Simulation summary

PET-OMat-S (machine-learned potential) gives TiNbAl2 [P4/mmm] (remark: without LO-TO splitting) a highest-frequency Γ mode without LO–TO splitting of 309 cm-1.
r2SCAN predicts that PbH2CdO2Cl2 [P3m1] (remark: without LO-TO splitting) has a highest-frequency Γ mode without LO–TO splitting of 3722 cm-1.
PBEsol predicts that SrCO₃ [No. 160] (remark: without LO-TO splitting) has a highest-frequency Γ mode without LO–TO splitting of 1425 cm-1. Experimentally, SrCO3 (Pnma) has a highest zone-centre phonon of 1546 cm⁻¹ (298 K, Raman spectroscopy).
SevenNet-0 (machine-learned potential) predicts that YZrSn [No. 129] (remark: without LO-TO splitting) has a highest-frequency Γ mode without LO–TO splitting of 120 cm-1.
PBEsol gives Li₇O₂I₃ [No. 139] (remark: without LO-TO splitting) a highest-frequency Γ mode without LO–TO splitting of 580 cm-1.
PET-OMAD-S (machine-learned potential) gives RbScO₂ [No. 194] (remark: without LO-TO splitting) a highest-frequency Γ mode without LO–TO splitting of 594 cm-1.
PBEsol predicts that K₂ZrTeO₆ [No. 225] (remark: without LO-TO splitting) has a highest-frequency Γ mode without LO–TO splitting of 823 cm-1.
EAM (force field) predicts that MoSi2-type Au₂Al (+3% biaxial strain in the (110) plane) (remark: without LO-TO splitting) has a highest-frequency Γ mode without LO–TO splitting of 208 cm-1.
PBEsol predicts that Y₂ZnIn [No. 123] (remark: without LO-TO splitting) has a highest-frequency Γ mode without LO–TO splitting of 155 cm-1.
PBEsol predicts that GeCu2O4 [Fddd] (+2% biaxial strain in the (110) plane) (remark: doubtful: it relaxed to a cell whose proportions differ from the given one's by over 8%; without LO-TO splitting) has a highest-frequency Γ mode without LO–TO splitting of 721 cm-1.
PBEsol predicts that NbTa₇ [No. 123] (remark: without LO-TO splitting) has a highest-frequency Γ mode without LO–TO splitting of 196 cm-1.
HSE12s predicts that NiCo2In3 [P4/mmm] (remark: doubtful; without LO-TO splitting) has a highest-frequency Γ mode without LO–TO splitting of 175 cm-1.
PET-OMat-S (machine-learned potential) gives SrCdSn [No. 186] (remark: without LO-TO splitting) a highest-frequency Γ mode without LO–TO splitting of 140 cm-1.
HSE06 gives SnSi₃Ge₄ [No. 156] (at 1.5 GPa) (remark: without LO-TO splitting) a highest-frequency Γ mode without LO–TO splitting of 476 cm-1.
HSE06 predicts that Sc3ZnAl2 [P4/mmm] (-1.5% biaxial strain in the (110) plane) (remark: without LO-TO splitting) has a highest-frequency Γ mode without LO–TO splitting of 300 cm-1.
rVV10 predicts that PbSc2S4 [R-3m] (remark: without LO-TO splitting) has a highest-frequency Γ mode without LO–TO splitting of 329 cm-1.
PBEsol predicts that AlAs (+2% biaxial strain in the (111) plane, other dimensions held) (remark: without LO-TO splitting) has a highest-frequency Γ mode without LO–TO splitting of 341 cm-1. As measured, unstrained AlAs (zinc blende, F-43m) has a highest zone-centre phonon of 363 cm⁻¹ (Raman).
PET-OMat-S (machine-learned potential) gives Mg₂NiCu₃ [No. 166] (remark: without LO-TO splitting) a highest-frequency Γ mode without LO–TO splitting of 317 cm-1.
r2SCAN gives CdHg₄Zn₃Se₈ [No. 160] (remark: without LO-TO splitting) a highest-frequency Γ mode without LO–TO splitting of 225 cm-1.
r2SCAN gives Ca₄Zn [No. 87] (on the lattice of Sr4Zn) (remark: without LO-TO splitting) a highest-frequency Γ mode without LO–TO splitting of 120 cm-1.
r2SCAN predicts that MgRuO₄F [No. 12] (remark: without LO-TO splitting) has a highest-frequency Γ mode without LO–TO splitting of 949 cm-1.
PET-OMat-S (machine-learned potential) gives Pt₇Zn [No. 225] (remark: without LO-TO splitting) a highest-frequency Γ mode without LO–TO splitting of 195 cm-1.
HISS gives RbSeO₄ [No. 2] (on the lattice of KSeO4) (remark: without LO-TO splitting) a highest-frequency Γ mode without LO–TO splitting of 1061 cm-1.
SevenNet-0 (machine-learned potential) predicts that TiAuIn₂ [No. 123] (remark: without LO-TO splitting) has a highest-frequency Γ mode without LO–TO splitting of 190 cm-1.
r2SCAN gives L12 FePd3 [Pm-3m] (remark: without LO-TO splitting) a highest-frequency Γ mode without LO–TO splitting of 218 cm-1.
r2SCAN predicts that V3W5 [Im-3m] (+1.5% biaxial strain in the (110) plane, other dimensions held) (remark: without LO-TO splitting) has a highest-frequency Γ mode without LO–TO splitting of 290 cm-1.
HISS gives HgNi [No. 221] (-2.25% biaxial strain in the (001) plane, other dimensions held) (remark: without LO-TO splitting) a highest-frequency Γ mode without LO–TO splitting of 210 cm-1.
PBEsol predicts that SrPd₄In [No. 216] (remark: without LO-TO splitting) has a highest-frequency Γ mode without LO–TO splitting of 262 cm-1.
PET-OMAD-S (machine-learned potential) predicts that Zn2Sn2Bi3As [C2] (remark: without LO-TO splitting) has a highest-frequency Γ mode without LO–TO splitting of 233 cm-1.
PBEsol predicts that Tl3VO4 [Imm2] (+1.5% uniaxial strain along [100]) (remark: without LO-TO splitting) has a highest-frequency Γ mode without LO–TO splitting of 818 cm-1.
PBEsol predicts that W₂CuPt [No. 47] (remark: without LO-TO splitting) has a highest-frequency Γ mode without LO–TO splitting of 223 cm-1.
LDA predicts that GeBi₄Te₇ [No. 164] (remark: without LO-TO splitting) has a highest-frequency Γ mode without LO–TO splitting of 151 cm-1.